InGaAl2O6 (Pm) | HSE06@PBE | theoretical energy gap: 4.22 eV
orthorhombic In2GaSb3 (Cmcm) | PET-MAD-S 1.6 (machine-learned potential) (remark: doubtful: it relaxed to a cell whose proportions differ from the given one's by over 8%) | formation energy from the elements: 0.03 eV/atom
wolframite WNiO4, +3% uniaxial strain along [100] | B3LYP (remark: not the ground state) | net magnetic moment μ: 0.33 μ_B/atom
orthorhombic Mo3WS8 (Imm2), -2.25% biaxial strain in the (010) plane | PBE+D3(BJ) | E(ε) − E(0): 16.99 meV per atom | average in-plane stress (tensile positive): -7.045 GPa
orthorhombic GeS2 (Ibam), +2.4% biaxial strain in the (001) plane | SCAN | electron effective mass: 0.70 m0
cubic Li2O (Pn-3m) | PBE+SOC | volume: 12.5 Å³ per atom [measured: Li2O (Fm-3m): volume = 8.22 Å³/atom (diffraction)]
ZrHfN2 (P4/mmm) | MACE-MPA-0 (machine-learned potential) | bulk modulus K: 267 GPa
trigonal HgCd2S2Se (P3m1), +0.8% biaxial strain in the (0001) plane | r2SCAN | theoretical energy gap: 0.40 eV
tetragonal SnGeO4 (I-4m2), +2.4% uniaxial strain along [001], other dimensions held | HSE06@PBE | theoretical minimum direct energy gap: 2.851 eV
TaZnB4 (Pmmm) | PBE | density ρ: 8.764 g/cc | avg. NN distance rNN: 1.991 Å | lattice parameter along the a axis: 3.069 Å | unit-cell parameter b: 3.354 Å | cell length c: 5.330 Å | mean Zn-site bond distance (CN = 12): 2.437 Å
trigonal MoNbN2 (P-3m1) | PBEsol | volume: 10.2 Å³ per atom
orthorhombic InZn8Y2Na (Pmm2), +1.6% uniaxial strain along [001], other dimensions held | LDA | near-Fermi-level density of states (DOS, window half-width ≈ 0.4 eV): 0.479 states/eV per atom
orthorhombic Cd4SSe2Te (Pmm2), +2% uniaxial strain along [010], other dimensions held | HSE06 | theoretical minimum direct energy gap: 1.072 eV
trigonal NbSi5C6 (P3m1), +0.8% biaxial strain in the (0001) plane | PBEsol | volume: 11.1 Å³ per atom
Mg4SnSiO8 (F-43m) | PBE | formation energy from the elements: -2.44 eV/atom
Na2PdC2 (P-3m1), +2% biaxial strain in the (0001) plane, other dimensions held | PBE (remark: doubtful) | mh* (harmonic average over directions): 0.797 m0
monoclinic ZrHf3Se8 (P2/m), -0.75% biaxial strain in the (100) plane | PBE+D3(BJ) (remark: doubtful: the gap is so narrow that the bands may be crossed or inverted) | theoretical energy gap: 0.12 eV
cubic Al2LuLaO6 (Fm-3m), on the lattice of LaBiAl2O6 | AM05 | theoretical energy gap: 3.16 eV
Hf2WTiO8 (C2/m), +1.6% biaxial strain in the (010) plane | PBE (remark: doubtful) | near-Fermi-level density of states (DOS, window half-width ≈ 0.4 eV): 0.521 states/eV per atom
HfTiO4 (Pmc21), -1.5% biaxial strain in the (100) plane | r2SCAN | lattice parameter along the a axis: 3.876 Å | unit-cell parameter b: 9.191 Å | cell length c: 6.042 Å | density ρ: 4.480 g/cc | avg. NN distance rNN: 1.895 Å | distance from hafnium to the closest atom in its first coordination shell: 1.921 Å [measured: unstrained HfTiO4 (Pbcn): density = 7.21 g/cm³]
WC-type VN | r2SCAN (remark: doubtful) | near-Fermi-level density of states (DOS, window half-width ≈ 0.2 eV): 0.120 states/eV per atom
trigonal Sn3S5Se (P3m1), at 1 GPa | PBE+D3(BJ) | theoretical minimum direct energy gap: 1.227 eV
CdZnS2 (P3m1), on the lattice of CdZnSe2 | Stillinger-Weber (force field) | bulk modulus K: 52 GPa
orthorhombic Pb2AlPd3Br2 (Imm2) | optB88-vdW | formation energy from the elements: -0.35 eV/atom